formula & symmetry & expt. & method & bulk modulus K [GPa] \\
\hline
Cd3Mo(H2PO3)8·4H2O & P1 & - & r²SCAN+rVV10 & 35 \\
Mg₂Pd₅Bi & Pbam, #55 & - & r²SCAN & 124 \\
KNi₂In₉ & P6/mmm, #191 & - & r²SCAN+rVV10 & 54 \\
Y3Mg2Pd3 & Cmcm & - & r²SCAN & 74 \\
Fe₅Pd₇ & C2/m, #12 & - & r²SCAN & 176 \\
Cu8Mg4Ge4Te15Cl & Cm & - & PBEsol & 46 \\
TiRe & Pm3̄m, #221 & - & r²SCAN & 241 \\
Cr₃GaC₂ & P6₃/mmc, #194 & - & PBEsol & 208 \\
In₂SnTe & I4̄2d, #122 & - & r²SCAN & 36 \\
LaRu₂AsN & Cmcm, #63 & - & r²SCAN & 173 \\
Hf₃₆SnSi₁₇C₁₈ & P6̄m2, #187 & - & r²SCAN & 170 \\
Bi₄O₇ & P1̄, #2 & bulk modulus = 101 GPa (synchrotron powder XRD in a diamond anvil cell) & r²SCAN & 80 \\
BiInSeS₂ & P2₁/m, #11 & - & r²SCAN & 30 \\
Ca3Pd4Ge4 & Immm & - & r²SCAN & 95 \\
Ca₃Mn₂Ir₂O₁₂ & P1, #1 & - & r²SCAN & 167 \\
YHf3N4 & R-3m & - & PBEsol & 253 \\
SrAuAs & P63/mmc & - & r²SCAN+rVV10 & 67 \\
Ca5Rh2Hg & I4/mcm & - & r²SCAN & 37 \\
rutile HfO₂ & - & HfO2 (PbCl2 type, Pnma): bulk modulus = 340 GPa & r²SCAN & 227 \\
scheelite-type SrCrO₄ & - & - & r²SCAN+U & 77 \\
Cu₂MoO₅ & C2/m, #12 & - & r²SCAN & 64 \\
Ca2Eu2In2N & I41/amd & - & r²SCAN & 46 \\
ScB₄ & P4/mbm, #127 & - & r²SCAN+rVV10 & 185 \\
Rb₂Tl₂V₂O₇ & P3̄m1, #164 & - & r²SCAN+U & 33 \\